Simulation summary

compound, space group, theory, result, expt.
B20 nickel monosilicide, -, GGA-PBE, enthalpy of formation -0.40 eV per atom, "NiSi (Pnma): formation enthalpy = -86.3 kJ/mol, or -0.447 eV/atom"
orthorhombic RbAuO2, Cmcm, LDA, calculated band-gap energy 1.46 eV, -